Calculated properties

## Al₂Cu₃Ni (space group Cmmm)
LDA (VWN) results
density of states within about 0.2 eV of the Fermi energy: 0.365 states/eV per atom

## Ca4TeSF4 (space group C2/m)
HISS results
theoretical direct gap Eg,dir: 3.439 eV

## ZrPtSn (space group F-43m), +3% uniaxial strain along [001]
TASK results
theoretical E_gap: 1.16 eV

## RhTaGe (space group F-43m)
PET-OMat-S (machine-learned potential) results
lowest Γ-point phonon frequency excluding acoustic modes (imaginary reported as negative): 175.9 cm⁻¹

## TiLaMg₆ (space group P4/mmm)
LDA results
remark: not the ground state
density of states within about 0.2 eV of the Fermi energy: 0.701 states/eV per atom
max. atomic spin moment ms: 0.000 Bohr magnetons

## PtNb₂Zr (space group P4₂/mmc)
MS1 results
theoretical E_gap: 0.00 eV

## wurtzite BeS (space group P63mc)
PBEsol on HSE06 bands+SOC results
remark: doubtful
isotropically averaged electron mobility μe at 300 K: 540.0 cm² V⁻¹ s⁻¹
electron mobility (⊥ c, 300 K): 443.9 cm² V⁻¹ s⁻¹

## HgBe₃Te₄ (space group P-43m), ε_biax = +1.5% in the (110) plane
PET-OMAD-S (machine-learned potential) results
cell volume per atom: 25.5 Å³ per atom

## ZnMnV (space group I4mm)
PBEsol results
Debye temperature (elastic): 467.2 K

## Mg₄STe₃ (space group Cm), ε_biax = -1% in the (001) plane
HSE06 results
theoretical E_gap: 2.80 eV

## W₂RuTiN₄ (space group Amm2)
r2SCAN+SOC results
theoretical E_gap: 0.00 eV

## CuNbTi (space group P4/nmm)
SCAN results
theoretical E_gap: 0.00 eV

## Cu₈Co (space group I4/mmm)
r²SCAN results
lowest Γ-point phonon frequency excluding acoustic modes (imaginary reported as negative): 143.7 cm⁻¹

## RhCuHf₂ (space group P4/mmm)
PBEsol results
cell volume per atom: 16.6 Å³ per atom

## ZnCuTiMg (space group F-43m), ε_biax = +2% in the (110) plane
HSE06 results
remark: without LO-TO splitting
highest Γ-point phonon frequency: 286 cm⁻¹

## A15 V₃Ge (space group Pm-3n), uniaxial strain ∥ [110]: -2.4%
SevenNet-0 (machine-learned potential) results
cell volume per atom: 13.5 Å³ per atom
observed: unstrained V3Ge (Pm-3n): volume = 13.48 Å³/atom (diffraction)

## Hg4STe3 (space group Cm), on the lattice of Cd4STe3
HSE06 results
theoretical E_gap: 0.00 eV

## NaKF₂ (space group R-3m)
SCAN+rVV10 results
theoretical direct gap Eg,dir: 4.164 eV

## defect chalcopyrite cadmium gallium telluride
revPBE0 results
theoretical E_gap: 2.60 eV

## TiHfOS (space group R3m)
r2SCAN+rVV10 results
in-plane ρ0 × λ (⊥ c): 11.26 10⁻¹⁶ Ω m²
c-axis resistivity scaling figure of merit (ρ0λ): 19.19 10⁻¹⁶ Ω m²

## YVO4 (space group I41/amd)
HSE06 results
theoretical E_gap: 4.45 eV
observed: band gap = 3.5 eV (host of activated phosphor)

## Ga₃PdIr₂ (space group P4/mmm), under +1.5% shear between [100] and [001]
r²SCAN results
density of states within about 0.2 eV of the Fermi energy: 0.221 states/eV per atom
strain-induced change in total energy: 0.442 meV/atom
shearing stress (τ): 0.713 GPa

## HfNbN2 (space group Pmm2)
HSE12s results
density of states within about 0.2 eV of the Fermi energy: 0.460 states/eV per atom
average band velocity magnitude at EF: 3.690 10⁵ m/s

## HgRb₂Br₃Cl (space group Cm)
r2SCAN+SOC results
cell volume per atom: 35.5 Å³ per atom